Calculated properties

| Compound | Space group | System | Functional | Remark | Net moment [μB per atom] | experimental value |
|---|---|---|---|---|---|---|
| monoclinic silver chromium manganese oxide Ag4Cr3MnO8 | C2/m, monoclinic | - | r²SCAN | - | 0.81 | - |
| MnP-type iron arsenide | - | (100) plane strained biaxially by +1.5% | GGA-PBE | - | 0.00 | - |
| tetragonal lanthanum scandium titanium oxide La2ScTiO6 | I4/m, tetragonal | - | GGA-PBE | - | 0.09 | - |
| FeO | Fm-3m | started as rocksalt | GGA-PBEsol | - | 2.00 | - |
| Fe6TeSe5 | R32 | - | GGA-PBE | - | 0.00 | - |
| orthorhombic scandium chromium hydride ScCrH2 | Pmmm, orthorhombic | +1% [001] uniaxial strain | GGA-PBEsol | - | 0.54 | - |
| CsCl-type HgMn | - | +0.5% [001] uniaxial strain | GGA-PBEsol | - | 0.00 | - |
| tetragonal hafnium tungsten titanium oxide HfWTi2O8 | P-4m2, tetragonal | (110) plane strained biaxially by +3%, remaining dimensions unchanged | GGA-PBEsol | - | 0.12 | - |
| monoclinic iron cobalt boride Fe3CoB4 | Pc, monoclinic | - | GGA-PBEsol | - | 0.52 | - |
| tetragonal lead titanium ruthenium oxide Pb2TiRuO6 | P4/mmm, tetragonal | - | GGA-PBEsol | - | 0.07 | - |
| cubic copper aluminum chromium sulfide CuAlCr4S8 | F-43m, cubic | at 6 GPa | GGA-PBE | - | 0.85 | - |
| Mn3O4 | I41/amd | - | GGA-PBE | not the ground state | 1.86 | saturation moment per atom 0.264 μB (body-centred tetragonal, 0 K) |
| rhombohedral iron platinum | R-3m, rhombohedral | - | AM05 | - | 1.58 | FePt (P4/mmm): saturation moment per atom 1.7 μB (magnetization) |
| cubic lead ruthenium oxide PbRuO3 | Pm-3m, cubic | fixed BaRuO3 cell | GGA-PBE | - | 0.43 | - |
| cobalt nickel bromide CoNiBr4 | - | isolated sheet, both in-plane lattice constants changed by +2.25% | LDA+U | - | 0.83 | - |
| monoclinic magnesium cobalt oxide MgCo7O8 | Cm, monoclinic | - | PBE+U | - | 0.19 | - |
| rhombohedral manganese(II) selenide | R-3m, rhombohedral | at 2 GPa | LAK | - | 0.00 | - |
| Mn2SbAs | P-6m2 | - | RPBE | - | 1.63 | - |
| orthorhombic cobalt monosilicide | Pmmn, orthorhombic | - | RPBE | - | 0.18 | - |
| orthorhombic Cr3CN2 | Immm, orthorhombic | - | SCAN | - | 1.17 | - |
| tetragonal intermetallic MnFeNi6 | P4/mmm, tetragonal | (110) plane strained biaxially by +2.4%, remaining dimensions unchanged | GGA-PBE | - | 1.28 | - |
| CoPtNi | P3m1 | - | PW91 | - | 0.92 | - |
| tetragonal manganese(II) telluride | I-4m2, tetragonal | at 1.5 GPa | RPBE | - | 0.00 | - |
| tetragonal barium lanthanum manganese oxide Ba2La2MnO6 | I4/mmm, tetragonal | - | r²SCAN | - | 0.40 | - |
| hexagonal copper indium tin oxide CuIn2SnO6 | P-6m2, hexagonal | - | GGA-PBEsol | - | 0.10 | - |
| monoclinic intermetallic PtNi5 | P2/m, monoclinic | +2.25% [010] uniaxial strain | GGA-PBE | - | 0.59 | - |
| tetragonal intermetallic LaMnZn2 | P4/mmm, tetragonal | (001) plane strained biaxially by -2.25%, remaining dimensions unchanged | GGA-PBEsol | - | 0.80 | - |
| cubic intermetallic CoIrAl2 | Fm-3m, cubic | fixed LiIrAl2 cell | r²SCAN | - | 0.17 | - |
| tetragonal intermetallic Ca3Mn4Pb4 | I-42m, tetragonal | - | GGA-PBE | - | 0.00 | - |
| hexagonal barium tungsten vanadium oxide Ba3WV2O9 | P63/mmc, hexagonal | - | PBE+U | - | 0.00 | - |
| MoAl4 | Immm | at 2 GPa | DFT-LDA | - | 0.00 | - |
| vanadium diselenide | - | isolated sheet | GGA-PBE | doubtful | 0.25 | - |